Benchmark for KAuI3 (P21/c)

Volume
- calculated, DFT-PBE: 42.29 Å³/atom
- calculated, r²SCAN+rVV10: 37.74 Å³/atom
- measured: 39.01 Å³/atom (diffraction)